First-principles data

According to rev-vdW-DF2, W3MoSe4Te4 in Pm (-2.4% uniaxial strain along [100]) has a maximum first-shell Se–neighbour separation r_max of 2.563 Å and a mean transverse strain ε_trans of 0.493 %. At the PET-MAD-S 1.6 (machine-learned potential) level, AgLiSb2F12 in R-3m (under 10 GPa) shows a cell volume per atom of 14.5 Å³ per atom. At the PBE0@PBE level, aluminum arsenide (-1.5% (001) biaxial strain) shows a calculated bandgap of 2.66 eV. Measurements on unstrained AlAs (F-43m) find a band gap of 2.16 eV (approximate). At the DFT (PBE) level, Al3PSb2 in I-4m2 shows a wavenumber of the lowest-lying optical phonon at the Brillouin zone centre (negative if imaginary) of 61.66 1/cm. At the DFT (PBE) level, AsAlN2 in P3m1 shows a mass density of 3.694 g cm⁻³, a nearest-neighbor distance averaged over all atoms of 1.924 Å, a cell parameter a of 3.108 Å and a mean As-site bond distance (CN = 4) of 2.304 Å. According to DFT (PBE), Na2TaNbO6 in R3 (-2% (0001) biaxial strain) has a lattice strain perpendicular to the (0001) planes of 1.224 %. At the r²SCAN0 level, WMoSTe3 in Imm2 shows a calculated minimum direct band gap of 1.405 eV. At the DFT (PBEsol) level, cinnabar-type mercuric telluride shows a C44 of 18.09 GPa, a Hill-averaged Poisson ratio of 0.298, a polycrystalline longitudinal elastic wave velocity v_l of 2.377 km s⁻¹, a transverse wave speed c_T in a polycrystalline solid of 1.274 km s⁻¹ and a Debye temperature from elastic wave velocities of 136.4 K. Experimentally, HgTe (F-43m) has a Poisson's ratio of 0.35 (290 K, Hill average from single-crystal stiffnesses) and a longitudinal speed of sound of 2.76 km/s (298 K). Experimentally, HgTe (zinc blende, F-43m) has a Debye temperature of 142 K (from elastic constants). According to GFN1-xTB (tight binding), CdZnGa4O8 in F-43m ([110] axis strained uniaxially by -1.2%) has an E_strain of 0.498 meV atom⁻¹ and a stress along the uniaxial loading direction (positive for tension) of -1.124 GPa. At the DFT (PBEsol) level, Y3Sc2InN6 in Cm (+2% biaxial strain in the (001) plane) shows a maximum first-shell In–neighbour separation r_max of 2.598 Å and a lattice strain perpendicular to the (001) planes of -1.156 %. At the PET-MAD-S 1.6+D3(BJ) (machine-learned potential) level, Al2PSb in P3m1 (keeping the Al2AsSb lattice) (remark: without LO-TO splitting) shows a top zone-centre optical mode of 385 1/cm. According to HSE06@PBE, yttrium niobate in Cmmm has a calculated bandgap of 4.31 eV. In experiments on YNbO4 (monoclinic fergusonite, C2/c), the band gap is 4.55 eV (powder, UV-vis diffuse reflectance).